DFT results

compound & symmetry & system & theory & V/N [Å3/atom] & observed \\
\hline
orthorhombic Zr$_4$AgAl$_3$ & Pmmm & - & HSE06 & 19.4 & - \\
cubic Ba$_3$MgN & Pm-3m & - & PET-MAD-S 1.6 (machine-learned potential) & 35.2 & - \\
trigonal MgCd$_3$S$_2$Te$_2$ & P3m1 & - & MACE-MPA-0 (machine-learned potential) & 30.9 & - \\
Hg4SSeTe2 & I-42m & - & AM05 & 31.2 & - \\
delta-AuSn & P6$_3$/mmc & (0001) biaxial strain, ε = +1.2% & vdW-DF & 26.6 & unstrained AuSn (P63/mmc): volume = 22.35 Å³/atom (diffraction) \\
cubic MnGa$_4$ & Im-3m & (001) biaxial strain, ε = +1% & PET-OMat-S (machine-learned potential) & 17.9 & - \\
orthorhombic BeZn$_2$S$_3$ & Imm2 & under an applied pressure of 3 GPa & r2SCAN & 17.1 & - \\
monoclinic Ta$_3$NbAl$_4$ & Pm & - & r2SCAN & 16.6 & - \\
ZrPd2Au & I4/mmm & - & PET-OMat-S (machine-learned potential) & 17.0 & - \\
hexagonal YCu$_2$Al$_3$ & P6/mmm & - & PET-OMat-S (machine-learned potential) & 16.8 & - \\
monoclinic InAl$_2$NP$_2$ & Cm & - & PBEsol & 17.9 & - \\
Sc3BiSeTe5 & Cm & +2% biaxial strain in the (100) plane & rVV10 & 31.8 & - \\